{"compound": "NiMoSi2", "space_group": "P4/mmm", "method": "MACE-MPA-0 (machine-learned potential)", "heat of formation [eV/atom]": -0.32}
{"compound": "rock-salt VO", "space_group": "Fm-3m", "method": "DFT-PBEsol", "remark": "not the ground state; doubtful: the cell is unstable against strain in DFT", "elastic tensor component C11 [GPa]": 515.1, "elastic tensor component C12 [GPa]": 154.6, "elastic tensor component C44 [GPa]": -71.76}
{"compound": "Zr2SSeTe2", "space_group": "P3m1", "system": "-1% uniaxial strain along [1-100]", "method": "PBE+D3(BJ)", "energy difference ΔE with respect to the unstrained lattice [meV per atom]": 0.630, "axial stress under uniaxial loading (tensile positive) [GPa]": -0.676}
{"compound": "Nb3CP2", "space_group": "R32", "method": "PET-OMat-S (machine-learned potential)", "elastic tensor component C44 [GPa]": 125.5}
{"compound": "ordered Ge0.3Si0.7", "space_group": "Imm2", "system": "P = 2 GPa", "method": "DFT (LDA)", "V/N [Å³/atom]": 19.8}
{"compound": "ordered ZnIn0.5Al1.5", "space_group": "Fmm2", "system": "with the lattice vectors of Cu2InAl3", "method": "DFT-PBEsol", "calculated band gap E_g [eV]": 0.00}
{"compound": "ordered Pb2ZnSe0.5Te2.5", "space_group": "Pm", "system": "-2.4% biaxial strain parallel to (010)", "method": "DFT-PBE", "longest center-to-vertex distance in the Zn coordination polyhedron [angstrom]": 2.723, "out-of-plane strain normal to (010) [%]": 1.368}
{"compound": "raspite (WPbO4)", "space_group": "P21/c", "system": "+1% uniaxial strain parallel to [100]", "method": "DFT-PBE", "remark": "doubtful", "electron effective mass m* [m_e]": 1.61}
{"compound": "MnKH3", "space_group": "Pm-3m", "method": "DFT-PBEsol", "total magnetic moment per atom [μ_B/atom]": 0.79}
{"compound": "NaMnAs", "space_group": "P4/nmm", "method": "DFT-PBE", "total magnetic moment per atom [μ_B/atom]": 0.00}
{"compound": "ordered W0.5Mo0.5S1.75Se0.25", "space_group": "P3m1", "system": "-1.5% (0001) biaxial strain, out-of-plane dimension fixed", "method": "PBE+D3(BJ)", "avg. NN distance r_NN [angstrom]": 2.404, "shortest S nearest-neighbour distance [angstrom]": 2.384, "longest center-to-vertex distance in the S coordination polyhedron [angstrom]": 2.400}
{"compound": "Hf3SnPb2O9", "space_group": "P4/mmm", "method": "PW91", "hole effective mass (harmonic mean over directions) [m_e]": 0.467}
{"compound": "zinc-blende ZnSe", "method": "DFT-PBE", "V/N [Å³/atom]": 23.5, "observed": "volume 22.76 Å³/atom (diffraction)"}
{"compound": "ordered AlP0.6As0.4", "space_group": "I-4m2", "system": "-2.25% biaxial strain parallel to (110)", "method": "DFT-r2SCAN", "lowest zone-center optical phonon frequency (negative if imaginary) [cm⁻¹]": 87.65, "mean electronic dielectric constant ε_∞": 7.648, "direction-averaged n(0)": 2.765}
{"compound": "Na3As", "space_group": "Fm-3m", "method": "DFT-PBEsol", "remark": "without LO-TO splitting", "highest-frequency Γ mode without LO–TO splitting [cm⁻¹]": 180}
{"compound": "AlCuTi2", "space_group": "Pmmm", "method": "DFT-PBEsol", "D_calc [g/cm³]": 5.265, "avg. NN distance r_NN [angstrom]": 2.604, "length of lattice vector a [angstrom]": 2.879, "b-axis lattice constant [angstrom]": 3.871, "unit-cell edge length c [angstrom]": 5.271, "average distance from the Ti site to its 12 nearest neighbors [angstrom]": 2.752}
{"compound": "WTaN2", "space_group": "Cm", "system": "+0.8% biaxial strain parallel to (001)", "method": "DFT-PBEsol", "electronic density of states near the Fermi level (within about 0.4 eV) [states/eV per atom]": 0.416, "energy difference ΔE with respect to the unstrained lattice [meV per atom]": 2.184, "average in-plane stress (tensile positive) [GPa]": 3.992}
{"compound": "CrIn2NaF6", "space_group": "Fm-3m", "method": "DFT-r2SCAN", "total magnetic moment per atom [μ_B/atom]": 0.30}
{"compound": "MoPtS4", "space_group": "P2/m", "system": "P = 1 GPa", "method": "WC", "electronic density of states near the Fermi level (within about 0.2 eV) [states/eV per atom]": 0.562}
{"compound": "Ni3CoSi8", "space_group": "Cmmm", "system": "uniaxial [001] strain of +3%, laterally clamped", "method": "vdW-DF", "electronic density of states near the Fermi level (within about 0.4 eV) [states/eV per atom]": 0.233}
{"compound": "ordered SnSSe0.25Te0.75", "space_group": "R3m", "method": "PET-MAD-S 1.6 (machine-learned potential)", "K_0 [GPa]": 38}
{"compound": "Sr2BaGe3O9", "space_group": "P4/mmm", "system": "+3% biaxial strain parallel to (110)", "method": "DFT-r2SCAN", "out-of-plane strain normal to (110) [%]": -1.235}
{"compound": "SnSi2", "space_group": "I-4m2", "method": "WC", "calculated band gap E_g [eV]": 0.18}
{"compound": "NbTa2N3", "space_group": "Pmm2", "system": "+2% uniaxial strain parallel to [010]", "method": "DFT-PBEsol", "V/N [Å³/atom]": 11.3}
{"compound": "ordered Cd0.5Zn0.5O", "space_group": "P4/mmm", "method": "AM05", "calculated band gap E_g [eV]": 0.00}
{"compound": "β-HgCu2I4", "space_group": "I-42m", "method": "DFT-PBEsol", "calculated minimum direct band gap [eV]": 0.548, "observed": "HgCu2I4 (I-42m): band gap 1.96 eV (film, optical measurement)"}
{"compound": "Li4GaBSb2", "space_group": "R-3m", "system": "at 3 GPa", "method": "DFT-PBE", "volumetric strain [%]": -7.066}
{"compound": "SnInSr", "space_group": "P63/mmc", "method": "DFT-PBEsol", "G_H [GPa]": 22.95, "E_VRH [GPa]": 57.14, "elastic tensor component C11 [GPa]": 76.63, "elastic tensor component C12 [GPa]": 34.45, "elastic tensor component C13 [GPa]": 23.37, "elastic tensor component C33 [GPa]": 41.61}
{"compound": "ordered Si0.5Ge0.5", "space_group": "P3m1", "method": "GW (G0W0 from PBE)", "calculated band gap E_g [eV]": 0.85, "observed": "Si0.5Ge0.5 (alloy, amorphous): optical gap 1.43 eV (film, hydrogenated a-Si,Ge:H, about 50 at.% Ge, magnetron sputtered, Tauc plot)"}
{"compound": "Cu", "space_group": "Fm-3m", "method": "LDA+SOC", "electronic density of states near the Fermi level (within about 0.2 eV) [states/eV per atom]": 0.292, "average v_F [10⁵ m/s]": 11.12}
{"compound": "In2Cu", "space_group": "Fm-3m", "method": "DFT-PBE", "calculated band gap E_g [eV]": 0.00}
{"compound": "Ta4ZrC5", "space_group": "R-3m", "system": "-3% biaxial strain parallel to (0001)", "method": "DFT-PBE", "electronic density of states near the Fermi level (within about 0.2 eV) [states/eV per atom]": 0.276, "energy difference ΔE with respect to the unstrained lattice [meV per atom]": 41.00, "average in-plane stress (tensile positive) [GPa]": -19.66}